PBEsol run on NiRu (No. 123) finished: DOS within ~0.2 eV of E_F = 1.304 states/eV per atom, avg. Fermi velocity v_F = 3.898 10⁵ m/s
WC run on InNaO (P4/mmm) finished: DOS within ~0.2 eV of E_F = 0.226 states/eV per atom
r2SCAN run on Ca2HfO6Ru (No. 123), on the lattice of Sr2HfRuO6 (remark: doubtful) finished: DOS within ~0.2 eV of E_F = 0.215 states/eV per atom, spin polarisation of the electronic states near the Fermi level = -87.69 %, maximum spin magnetic moment on a single atom = 1.230 μB
PBEsol run on O4TaV (No. 65) finished: DOS within ~0.2 eV of E_F = 0.545 states/eV per atom, spin polarisation of the electronic states near the Fermi level = 93.89 %, maximum spin magnetic moment on a single atom = 1.689 μB
PBE run on MoN2Zr (No. 164), -3% biaxial strain in the (0001) plane finished: DOS within ~0.2 eV of E_F = 0.274 states/eV per atom, strain energy E_s = 36.08 meV atom⁻¹, avg. in-plane stress (+ = tension) = -18.24 GPa
PBE+D3(BJ) run on GeN2Zn (No. 187), at 4 GPa finished: DOS within ~0.2 eV of E_F = 0.320 states/eV per atom
r2SCAN run on NiCu (P-6m2) (remark: doubtful) finished: DOS within ~0.2 eV of E_F = 0.776 states/eV per atom
PBE run on GeNiPdSi (No. 31), -3% biaxial strain in the (001) plane finished: DOS within ~0.2 eV of E_F = 0.307 states/eV per atom
RPBE run on AgAuCd4Li2 (No. 160) finished: DOS within ~0.2 eV of E_F = 0.291 states/eV per atom
LAK run on Al3N2Sb (P3m1) finished: DOS within ~0.2 eV of E_F = 0.154 states/eV per atom
LDA run on Co4Mn3 (No. 166), -2% biaxial strain in the (0001) plane finished: DOS within ~0.2 eV of E_F = 1.460 states/eV per atom, strain energy E_s = 19.21 meV atom⁻¹, avg. in-plane stress (+ = tension) = -16.65 GPa
PBE run on Li6CSe (P-6m2), at 6 GPa finished: DOS within ~0.2 eV of E_F = 0.105 states/eV per atom
PBE run on AlZr (No. 123) finished: DOS within ~0.2 eV of E_F = 0.756 states/eV per atom, avg. Fermi velocity v_F = 4.848 10⁵ m/s
WC run on MnFePtNi (Pmmm) finished: DOS within ~0.2 eV of E_F = 1.136 states/eV per atom, spin polarisation of the electronic states near the Fermi level = -33.92 %, maximum spin magnetic moment on a single atom = 3.259 μB
PBEsol run on O2PbTeTi (No. 107), at 10 GPa finished: DOS within ~0.2 eV of E_F = 0.275 states/eV per atom
LDA run on NbO4V (No. 119) finished: DOS within ~0.2 eV of E_F = 0.620 states/eV per atom, spin polarisation of the electronic states near the Fermi level = 89.24 %, maximum spin magnetic moment on a single atom = 1.528 μB
PBE run on B8CrMo (No. 12), at 6 GPa finished: DOS within ~0.2 eV of E_F = 0.100 states/eV per atom
LDA (VWN) run on NiAs-type MoN (No. 194), +1% biaxial strain in the (0001) plane finished: DOS within ~0.2 eV of E_F = 0.488 states/eV per atom, avg. Fermi velocity v_F = 6.776 10⁵ m/s
PBE run on CHf3N3V (No. 107), -0.5% biaxial strain in the (001) plane (remark: doubtful) finished: DOS within ~0.2 eV of E_F = 0.434 states/eV per atom, strain energy E_s = 1.094 meV atom⁻¹, avg. in-plane stress (+ = tension) = -3.152 GPa
PBE run on AlAg (P4/nmm) finished: DOS within ~0.2 eV of E_F = 0.254 states/eV per atom, avg. Fermi velocity v_F = 9.936 10⁵ m/s
PBEsol run on B1 CrN (remark: not the ground state) finished: DOS within ~0.2 eV of E_F = 1.162 states/eV per atom, avg. Fermi velocity v_F = 2.500 10⁵ m/s, spin polarisation of the electronic states near the Fermi level = 55.76 %, G_Hill = 97.50 GPa, Young's modulus (Voigt–Reuss–Hill average) = 251.8 GPa, elastic stiffness constant C11 = 432.3 GPa; vs measured: Young's modulus = 400 GPa (B1-NaCl); CrN (Fm-3m): C11 = 540 GPa (film, X-ray diffraction strain analysis of a polycrystalline coating)
PW91 run on rocksalt CdTe finished: DOS within ~0.2 eV of E_F = 0.445 states/eV per atom, avg. Fermi velocity v_F = 5.354 10⁵ m/s
PBE run on Cr2MoN4Nb (No. 25) finished: DOS within ~0.2 eV of E_F = 0.498 states/eV per atom
r2SCAN run on stannite-type CoCu2Se4Sn, +1.2% biaxial strain in the (110) plane finished: DOS within ~0.2 eV of E_F = 0.167 states/eV per atom, spin polarisation of the electronic states near the Fermi level = -0.03 %, maximum spin magnetic moment on a single atom = 2.220 μB